Compound, Symmetry, System, experimental value, Functional, Average volume per atom [Å³/atom]
ordered Ga₀.₅In₀.₅S, R3m, -, -, PET-OMat-S (machine-learned potential), 22.2
scandium nickel arsenide ScNiAs, F4̄3m, -, -, SCAN, 16.1
intermetallic Mg₆IrCu₂, P3̄m1, -, -, r2SCAN, 17.0
intermetallic HfZrMoRh, P4mm, at 6 GPa, -, PET-OMat-S (machine-learned potential), 17.4
intermetallic Ba₂SrCa₇Mg₂, I4mm, -, -, HSEsol+SOC, 43.0
As₃GaIn₄P₂, Imm2, +3% biaxial strain in the (001) plane, -, PBEsol, 26.6
magnesium titanium oxide Mg₆TiO₈, Fm3̄m, +1.5% uniaxial strain along [001], -, r2SCAN, 10.0
lanthanum zirconium cobalt silicide LaZrCo₂Si₂, P3̄m1, -3% biaxial strain in the (0001) plane, -, r2SCAN, 17.2
MgSe (magnesium selenide), P4₂/mnm, -, -, r2SCAN, 27.4
AlAsGa₂Sb₂, P3m1, -, -, LDA, 26.2
ordered InAs₀.₂₅Sb₀.₇₅, R3m, -, -, HSE12s, 33.3
NbVRuC, P-3m1, -, -, PBEsol, 12.4
calcium palladium gold phosphide Ca₂PdAuP₂, Amm2, -, -, PET-OMat-S (machine-learned potential), 20.8
zirconium carbide Zr₆C₅, C2/m, -, -, MACE-MPA-0 (machine-learned potential), 14.4
intermetallic Al₃ZnIn₂, P4/mmm, -, -, LDA, 18.6
EuSb2O4I, P4/mmm, -, -, LDA+U, 16.7
intermetallic Lu₃Al, Pm3̄m, -, -, PET-OMAD-S (machine-learned potential), 23.9
AcN₄PZn₂, I4̄2m, -, -, r2SCAN, 12.5
Ge₂Mo₃SiTi₃, P6̄2m, -, -, PET-MAD-S 1.6 (machine-learned potential), 15.4
CaAl2Si2-type As₂BaMg₂, -, -, -, PBEsol, 26.5
intermetallic BaIn₂AgZn, I4mm, -, -, LDA, 24.3
Ca2Ag3In, Cm, -, -, PET-OMat-S (machine-learned potential), 24.7
intermetallic LaLuZrGa₂, I4̄m2, at 8 GPa, -, HSE06, 22.8
intermetallic MoPt₃, I4/mmm, -, -, SevenNet-0 (machine-learned potential), 15.6
intermetallic ScIrGa₂, Cmcm, at 3 GPa, -, HISS, 16.3
zinc-blende CdS, F-43m, +0.5% biaxial strain in the (110) plane, unstrained CdS (F-43m): volume = 24.81 Å³/atom (diffraction), r2SCAN-L, 25.7
GeLi₂PbS₂Se₂, Fmm2, -, -, MS0, 22.5
zircon-type lutetium orthovanadate, -, -, "volume = 12.80 Å³/atom (298 K, diffraction)", PET-OMAD-S (machine-learned potential), 12.9
Al4CN2O, I-42m, at 6 GPa, -, r2SCAN, 10.5
zinc tin lead antimonide Zn₂SnPbSb₄, I4̄, -, -, r2SCAN+rVV10, 31.7
radium lanthanum molybdenum oxide Ra₂LaMoO₆, Fm3̄m, -1% biaxial strain in the (001) plane, -, HSE06, 16.0
nickel germanide Ni₃Ge, P6₃/mmc, +2.4% uniaxial strain along [1-100], -, PET-OMat-S (machine-learned potential), 11.5